## cubic Cl6NbRb2 (Fm-3m)
PBEsol+DMFT results
largest lasting magnetic moment of any d shell in the paramagnetic regime: 0.912 Bohr magnetons
largest instantaneous d-shell magnetic moment: 1.591 Bohr magnetons

## TiNb2Mo2Co (I4/mmm)
r²SCAN+rVV10 results
electronic DOS in a window of about ±0.4 eV centered on the Fermi energy: 0.807 states/eV per atom
formation energy referenced to the P4/mmm phases of Ti3Mo2Co and Nb3Mo2Co: -30.30 meV per atom

## monoclinic Se7Ta2TeW2 (Pm), neutral vacant W site (Vac_W) (next to 4 Se and 2 Te), 24-atom simulation cell, with respect to the elemental phases
rVV10 results
energy of formation: 1.9 eV

## monoclinic Ba2Cu2S5Th (C2/m)
DFT (PBEsol) results
atomic volume: 23 Å^3/atom
experiment: volume 23.49 Å³/atom (100 K, diffraction)

## triclinic Ag2Au4Pd5 (P-1), (1 0 0) surface plane, film thickness 4.8 Å
r2SCAN meta-GGA results
work function: 5.2 eV

## tetragonal AgPd9Sn2 (P4/mmm), Cu dopant on a Pd site (Cu_Pd) (site 2 of 4), 1 out of 18
r²SCAN+rVV10 results
electronic DOS in a window of about ±0.4 eV centered on the Fermi energy: 0.628 states/eV per atom

## orthorhombic AsRu5Ta2 (Pbam), Ti dopant on a Ta site (Ti_Ta), 1 out of 8
r2SCAN meta-GGA results
electronic DOS in a window of about ±0.4 eV centered on the Fermi energy: 0.450 states/eV per atom

## tetragonal K3NO3 (I4cm), Cl dopant on an O site (Cl_O) (6-fold site), 1 out of 12
r²SCAN+D4 results
substitution energy E_sub: -1.3 eV